1. K2FCl (space group R-3m): DFT (PBEsol) enthalpy of formation -2.32 eV atom⁻¹
2. HfSnZrSe5Te (space group Cm): DFT (r2SCAN) (remark: doubtful: it includes the strain energy of another functional's geometry) enthalpy of formation -1.07 eV atom⁻¹
3. LaHfBiO6 (lanthanum hafnium bismuth oxide) (space group P312): SevenNet-l3i5 (machine-learned potential) lowest optical-branch frequency at the BZ center (negative for an imaginary mode) 77.44 cm^-1
4. AgHSe (space group Aem2), (100)-plane biaxial strain: +3%: PET-OMat-S+D3(BJ) (machine-learned potential) (remark: without LO-TO splitting) top zone-centre optical mode 2237 cm^-1
5. zincblende cobalt mononitride, under uniaxial strain of -1.5% in the [110] direction: PET-OMAD-S (machine-learned potential) (remark: without LO-TO splitting) top zone-centre optical mode 627 cm^-1
6. VCdBr4 (vanadium cadmium bromide) (space group C2/m): r2SCAN+rVV10 conduction-band effective mass 0.36 mₑ
7. ZrNiZnAl intermetallic (space group P-6m2): PBEsol+DMFT largest paramagnetic-state d-shell local moment at long times 0.037 Bohr magnetons, max. instantaneous d moment 0.994 Bohr magnetons, effective mass enhancement 1.103
8. molybdenum mononitride (space group P63/mmc), under uniaxial strain of +1.5% in the [0001] direction: DFT (r2SCAN) phonon-limited in-plane resistivity ρ_ab at 300 K 14.12 uOhm cm, e-ph resistivity at 300 K (I ∥ c) 59.09 uOhm cm, electron-phonon coupling parameter 0.748, electronic mean free path at T = 300 K 4.412 nm
9. Sr2AuSb (space group P4/mmm): PET-OMAD-S (machine-learned potential) B_0 41 GPa
10. Na2RbPS4 (space group I-42m): DFT (PBEsol) (remark: without LO-TO splitting) top zone-centre optical mode 531 cm^-1
11. Li2HfZn3 (space group P4/mmm): PET-OMAD-S (machine-learned potential) B_0 53 GPa
12. TaHfSi2P2 (space group P4mm): vdW-DF-cx DOS within ~0.2 eV of E_F 0.205 states/eV per atom
13. BaSrFeTaO6 (space group F-43m): LAK (remark: not the ground state) total magnetic moment per atom 0.50 μ_B/atom
14. NbCuZn2 intermetallic (space group P4/mmm): DFT (PBEsol) θ_D from the mean sound velocity 380.1 K
15. CaMgSbH (space group P4/nmm): hybrid DFT (HSE06) calculated bandgap 0.78 eV
16. K2CsOBr (space group P4/mmm): DFT (r2SCAN) lowest optical-branch frequency at the BZ center (negative for an imaginary mode) -31.70 cm^-1
17. zinc orthogermanate (space group Cmc21): r2SCAN+D3(BJ) one-third of the trace of the high-frequency dielectric tensor 4.377, polarization-averaged long-wavelength refractive index 2.092 [experiment: Zn2GeO4 (hexagonal, R-3): refractive index = 1.802 (at 589 nm, along c)]
18. Mg4Zn3O7 (magnesium zinc oxide) (space group I4/mmm): OFR2 conduction-band effective mass 0.35 mₑ
19. AgGeSiAsP2 (space group P1): DFT (PBEsol) DOS within ~0.4 eV of E_F 0.181 states/eV per atom, shear modulus (VRH average) 27.98 GPa, Young's modulus (Voigt–Reuss–Hill average) 74.92 GPa, highest zone-center phonon frequency of the computed cell 477.8 cm^-1, mixing energy relative to AgGeSiP3 and AgGeSiAs3 in the Cm structure 4.809 meV/atom, ν_VRH 0.339
20. caesium calcium iodide (space group Cmcm), in the unit cell of CsPbI3: DFT (LDA) calculated bandgap 3.31 eV
21. MoPt4 (space group I4/m): SCAN (remark: doubtful: it includes the strain energy of another functional's geometry) enthalpy of formation -0.34 eV atom⁻¹
22. Mg3ZnSe4 (space group R-3m), at 5 GPa: DFT (PBEsol) calculated bandgap 0.88 eV
23. Ti5VAu2 intermetallic (space group P-4m2): r2SCAN+D3(BJ)-ATM DOS within ~0.2 eV of E_F 0.752 states/eV per atom
24. scandium orthovanadate (space group Cmcm): M08-SO calculated bandgap 7.89 eV [experiment: ScVO4 (I41/amd): optical gap = 3.49 eV (77 K, lowest band of the luminescence excitation spectrum)]
25. dilithium peroxide (space group P-62m): hybrid DFT (HSE06) calculated bandgap 4.14 eV [experiment: LiO (P63/mmc): optical gap = 3.0 eV (powder, 295 K, UV/Vis diffuse reflectance)]
26. MgScMn2Al intermetallic (space group I-4m2): DFT (r2SCAN) DOS within ~0.4 eV of E_F 0.759 states/eV per atom, near-E_F spin polarization -23.88 %, largest atomic spin magnetic moment 1.947 Bohr magnetons
27. spinel magnesium gallium oxide: DFT (PBEsol) atomic volume 10.4 Å³/atom
28. MoNi6Al intermetallic (space group P4/mmm): r2SCAN+rVV10 atomic volume 11.2 Å³/atom
29. SnGe4C (space group Imm2), at 3 GPa: SevenNet-l3i5 (machine-learned potential) lowest optical-branch frequency at the BZ center (negative for an imaginary mode) 48.28 cm^-1
30. AgCuIn2Te4 (silver copper indium telluride) (space group I-42m): PET-OMat-S (machine-learned potential) lowest optical-branch frequency at the BZ center (negative for an imaginary mode) 36.31 cm^-1, Tr(κ_L)/3 at 300 K 2.985 W m-1 K-1, 300 K lattice thermal conductivity (LTC) transverse to the c axis 3.068 W m-1 K-1, phonon thermal conductivity along the c-axis at 300 K 2.819 W m-1 K-1, directionally averaged lattice thermal conductivity at 300 K without isotope scattering 2.999 W m-1 K-1
31. AlGa3PAsSb2 (space group Pm): HSE03 conduction-band effective mass 0.11 mₑ
32. Cs2Na2Mg4Sb3As (space group I4mm): optPBE-vdW atomic volume 33.5 Å³/atom